## monoclinic Li2Ti5N7(10-1) surface (C2/m, #12)
DFT (r2SCAN) results
work function: 3.2 eV

## monoclinic nickel(IV) oxide (C2/m, #12)
Meep, on r2SCAN with the gap of HSE06 results
WGP ER (λ = 365 nm): 46.0 dB
pass-axis transmittance of the wire grid at 365 nm: 58 %

## rhombohedral Ba9Sn5Br16 (R-3m, #166)
a learned potential, harmonic, on a structure that the potential relaxed and DFT didn't results
minimum optical mode frequency at Γ from a machine-learning force field (MLFF, imaginary modes negative): 13 cm-1
ML-potential frequency of the top Gamma-point phonon excluding the LO shift: 153 cm-1
MLIP-predicted frequency of the softest cell-doubling mode (negative for an unstable mode): 6 cm-1
largest imaginary phonon frequency from a machine-learning potential (given as negative, 0 if none): 0 cm-1
upper limit of the phonon spectrum predicted by an ML potential: 153 cm-1
mean phonon frequency ⟨ω⟩ (MLIP): 87 cm-1

## tetragonal AgZnAuSiTe4 (I-4, #82), temperature: 300, bands: hse06, carriers: electrons, doping: 19
r2SCAN's bands fitted to HSE06's (with spin-orbit coupling) results
SOC-included HSE06 gap of the input bands: 1.18 eV

## wurtzite zinc(II) sulfide
DD-r2SCANH with spin-orbit coupling results
calculated energy gap: 4.0 eV
experimental value: band gap = 3.91 eV (2H, 2 K, gap at Gamma)

## cubic MgZn7Se8 (F-43m, #216)
a thermal average over PBEsol's bands (fitted to HSE06's) results
conduction-band conductivity mass m*_σ based on HSE06 band energies: 0.148 m_e

## orthorhombic PbZnO2 (Pbca, #61)
hybrid DFT (HSE06) results
calculated smallest valence-to-conduction band separation at the same k-point: 3.22 eV
mass per unit volume: 8.08 g/cm^3
ΔE vs. competing phases: 114 meV atom⁻¹

## monoclinic discandium trisulfide (C2/m, #12)
hybrid DFT (HSE06) results
calculated energy gap: 1.5 eV
experimental value: Sc2S3 (Fddd): band gap = 2.8 eV

## orthorhombic CsSnBi (C2221, #20), temperature: 300
DFT (r2SCAN) results
largest principal value of the r2SCAN BTE lattice thermal conductivity tensor at 300 K: 0.26 W/(m K)
Tr(κ_L)/3 of the isotopically pure material at 300 K (BTE, r2SCAN functional): 0.26 W/(m K)
four-phonon (4ph) share of scattering among the phonons responsible for heat transport at 300 K from the Peierls–Boltzmann equation in r2SCAN: 11.1 %
Λ_50 at 300 K (phonon BTE, r2SCAN): 14.1 nm
lattice thermal conductivity κ_a at 300 K from r2SCAN BTE calculations: 0.26 W/(m K)
lattice thermal cond. κ_latt ∥ b (T = 300 K, r2SCAN, Boltzmann eq.): 0.26 W/(m K)

## tetragonal GaAlBi2 (P-4m2, #115)
DFT (r2SCAN) results
calculated energy gap: 0.0 eV

## rhombohedral silicon(IV) oxide (R-3c, #167)
DFT (r2SCAN) results
bulk modulus B: 139 GPa
experimental value: SiO2 (rutile type, P42/mnm): bulk modulus = 306 GPa (single crystal, Brillouin scattering)

## hexagonal KGaAl2SnP4 (P63mc, #186)
r2SCAN+rVV10 results
mass per unit volume: 3.27 g/cm^3
ΔE vs. competing phases: 19 meV atom⁻¹
E_coh: 3.81 eV per atom

## In7GeO12 (R-3)
DFT (r2SCAN) results
mass per unit volume: 6.91 g/cm^3
ΔE vs. competing phases: 50 meV atom⁻¹
E_coh: 4.51 eV per atom
total DOS at the Fermi energy: 0.05 per eV per atom

## cubic CaLaCo2H6(211) surface (Fm-3m, #225)
DFT (r2SCAN) results
work function: 2.5 eV

## W2SiTeSe5 (P2)
r2SCAN+rVV10 results
mass per unit volume: 6.28 g/cm^3
ΔE vs. competing phases: 59 meV atom⁻¹
E_coh: 4.63 eV per atom

## CH2 (Pnma)
HSE06+D3 results
calculated smallest valence-to-conduction band separation at the same k-point: 7.88 eV
mass per unit volume: 1.07 g/cm^3

## orthorhombic Mn2HF3 (Cmcm, #63)
r2SCAN+U results
maximum atomic magnetic moment μ_max: 4.10 μ_B
magnetization: 0.00 T
energetic preference for ferromagnetism over the lowest-lying alternative ordering: -26.5 meV per magnetic atom

## triclinic OsW2Te4 (P1, #1)
r2SCAN+rVV10 results
cell volume per atom: 25 Å^3/atom

## cubic TiTaRe2 (Fm-3m, #225)
DFT (r2SCAN) results
cell volume per atom: 16 Å^3/atom

## tetragonal Hf5ON4 (I4/m, #87)
DFT (r2SCAN) results
bulk modulus B: 266 GPa

## orthorhombic indium trifluoride (Pnma, #62)
DFT (r2SCAN) results
cell volume per atom: 11 Å^3/atom
experimental value: InF3 (R-3c): volume = 15.19 Å³/atom (diffraction)

## orthorhombic Ba3Al2TiO4(BO3)2F2 (Amm2, #38)
DFT (r2SCAN) results
total magnetic moment per atom: 0.0 μB/atom

## rhombohedral K2Pd2Ge (R-3m, #166)
DFT (r2SCAN) results
cell volume per atom: 34 Å^3/atom

## orthorhombic calcium titanium trioxide (Pnma, #62)
HSE06, on the structure from r2SCANh, of the electrons alone, at long wavelengths results
n_HSE06: 2.244
HSE06-calculated refractive-index anisotropy Δn: 0.008
experimental value: refractive index = 2.34 (perovskite, mean index), size of the birefringence = 0.002 (perovskite, orthorhombic, single crystal, at 589 nm)

## tetragonal NdAg3As (P4/nmm, #129), spin-restricted
DFT (r2SCAN) results
mass per unit volume: 8.14 g/cm^3
total DOS at the Fermi energy: 0.244 per eV per atom

## tetragonal GaSe2 (I41, #80)
DFT (r2SCAN) results
bulk modulus B: 19 GPa

## rhombohedral ZnNi(BO3)2 (R-3, #148)
r2SCAN+U results
heat of formation: -1.8 eV per atom

## FePdSb2Te2 (P21)
DFT (r2SCAN) results
shear modulus: 45 GPa
Young modulus: 114 GPa

## orthorhombic HfNbBi2 (Amm2, #38)
r2SCAN+D4 results
total magnetic moment per atom: 0.0 μB/atom

## trigonal La2AlI3 (P-3m1, #164)
DFT-PBEsol results
remark: the magnetic order is undecided
maximum atomic magnetic moment μ_max: 0.36 μ_B
magnetization: 0.05 T
absolute spin polarisation at the Fermi level: 13 %
energetic preference for ferromagnetism over the lowest-lying alternative ordering: 0.0 meV per magnetic atom

## orthorhombic K3Cu5Se5 (C2221, #20)
r2SCAN+rVV10 results
total magnetic moment per atom: 0.0 μB/atom

## orthorhombic CsSrAsSe4(100) surface (P212121, #19)
r2SCAN+rVV10 results
valence band maximum below the vacuum level: 4.1 eV